Formula; Space group; Case; Functional; Remark; Result; observed
In3Al2P3Sb2; #44; -; WC; -; "strong-absorption onset (α = 10 μm⁻¹) 1.861 eV; R(589 nm) 40.15 %; optical constant n at 589 nm 4.303; extinction coefficient at 589 nm 0.798; optical constant n at 193 nm 0.981; extinction coefficient at 193 nm 2.299"; -
CaTiN2O8; #147; -; r²SCAN; -; "mass density 3.311 g/cm³; avg. NN distance rNN 1.519 Å; cell parameter a 4.516 Å; lattice constant c 6.927 Å; avg. NN distance at the Ti site (6 neighbors) 1.953 Å"; -
Sc4AsSe3; #65; uniaxially strained by +1.5% along [010]; r²SCAN; -; "density of electronic states g(E) within roughly 0.2 eV on either side of the Fermi level 0.489 states/eV per atom; strain energy per atom 2.394 meV atom⁻¹; σ (uniaxial, tension positive) 2.544 GPa"; -
ScSbSe3; -; 2D sheet, +0.8% equibiaxial in-plane strain; LAK; doubtful; valence band maximum below the vacuum level 6.7 eV; -
Nb12InAl3; #47; uniaxially strained by -1.5% along [010]; r²SCAN; -; calculated electronic band gap 0.0 eV; -
Sn4SSe6Te; P3m1; -; r2SCAN+D3(BJ); -; "C33 28.34 GPa; C44 8.57 GPa; Poisson's ratio (Hill) 0.265"; -
In5N2As3; #160; -; r²SCAN; -; average volume per atom 23 Å³/atom; -
Y2AuPd3; #99; -; SevenNet-0 (machine-learned potential); -; "shear modulus (VRH average) 20.77 GPa; isotropic Young's modulus in the Voigt–Reuss–Hill (VRH) scheme 58.29 GPa; C11 108.7 GPa; C12 89.56 GPa; C13 90.09 GPa; C33 168.3 GPa"; -
Y2ZnIn; #44; -; GGA-PBEsol; -; "density of electronic states g(E) within roughly 0.2 eV on either side of the Fermi level 0.832 states/eV per atom; mean magnitude of the group velocity on the Fermi surface 2.831 10⁵ m/s; ΔE relative to P4/mmm 98.25 meV atom⁻¹"; -
MnFe4Co4Ni; #99; -; MEAM (force field); -; average volume per atom 12 Å³/atom; -
Nb3VSe8; P-6m2; -; DFT-LDA; -; net spin moment 0.1 Bohr magnetons per atom; -
Ga2CS; #122; -; MS2; -; calculated electronic band gap 2.0 eV; -
Ni8Cd; #139; -; HSE; -; calculated electronic band gap 0.0 eV; -
Si2CGe; #12; -; LDA (VWN); doubtful: a label or description may not fit the structure that was computed; calculated electronic band gap 0.0 eV; -
Mg2CdI6; #12; at 2 GPa; r2SCAN+D3(BJ); -; average electron effective mass 0.62 mₑ; -
Mg3TeSe2; #71; +2% equibiaxial strain in (010), other strain components zero; GGA-PBEsol; -; average electron effective mass 0.25 mₑ; -
Au2Bi3; #194; -; r²SCAN; -; average volume per atom 27 Å³/atom; -
Ba2TaO4; #139; uniaxially strained by -0.8% along [001]; HSE; -; "density of electronic states g(E) within roughly 0.2 eV on either side of the Fermi level 0.252 states/eV per atom; strain energy per atom 0.649 meV atom⁻¹; σ (uniaxial, tension positive) -1.370 GPa"; -
BeGeN2; #122; -; GGA-PBEsol; doubtful; average electron effective mass 0.37 mₑ; -
Ba2CuO2F2; I4/mmm; at 2 GPa; GGA-PBEsol; -; average volume per atom 15 Å³/atom; -
Sn6H18F2N2Pd; #12; at 1.5 GPa; r2SCAN+rVV10; -; average volume per atom 13 Å³/atom; -
Al4PAs3; #38; -; GGA-PBEsol; -; lowest zone-center optical phonon frequency (negative if imaginary) 70.71 cm⁻¹; -
Mn5ZnGa4; #123; +2.4% equibiaxial strain in (001), other strain components zero; SOGGA11; -; net spin moment 1.2 Bohr magnetons per atom; -
WSSe; #164; -; HSE06@PBE; -; calculated electronic band gap 1.3 eV; WSSe (P3m1): optical gap = 1.84 eV (film, 1 layer, photoluminescence band centre)
CsInVCl6; #149; spin spiral, turn angle 90°; LDA+U; -; "maximum spin magnetic moment on a single atom 2.376 μ_B; total energy difference ΔE relative to the FM-initialised state 0.005 meV per V atom"; -
cubic Ti3Sb; -; -; PET-OMat-S (machine-learned potential); -; average volume per atom 18 Å³/atom; volume = 17.76 Å³/atom (diffraction)
silver bismuth disulfide; #160; -; GW (G0W0 from HSE06); -; calculated electronic band gap 2.4 eV; AgBiS2 (cubic distorted rocksalt, Fm-3m): optical gap = 0.9 eV (bulk)
HfNbCSi; #160; -; SCAN; -; "density of electronic states g(E) within roughly 0.2 eV on either side of the Fermi level 0.698 states/eV per atom; mean magnitude of the group velocity on the Fermi surface 3.466 10⁵ m/s"; -
FeNi5As; P4/mmm; -; DFT-LDA; -; "density of electronic states g(E) within roughly 0.2 eV on either side of the Fermi level 0.543 states/eV per atom; degree of spin polarisation around EF -22.61 %; maximum spin magnetic moment on a single atom 2.867 μ_B"; -
Ti3Al; P63/mmc; +2.4% biaxial strain in the (10-10) plane; r2SCAN-L; -; "strain energy per atom 12.24 meV atom⁻¹; average in-plane normal stress (+ tensile, − compressive) 5.137 GPa"; -
SnC9Si2; #115; uniaxially strained by +2.4% along [110]; GGA-PBEsol; -; average volume per atom 9 Å³/atom; -
Co7AuIn4; #187; -; PET-OMat-S (machine-learned potential); -; average volume per atom 15 Å³/atom; -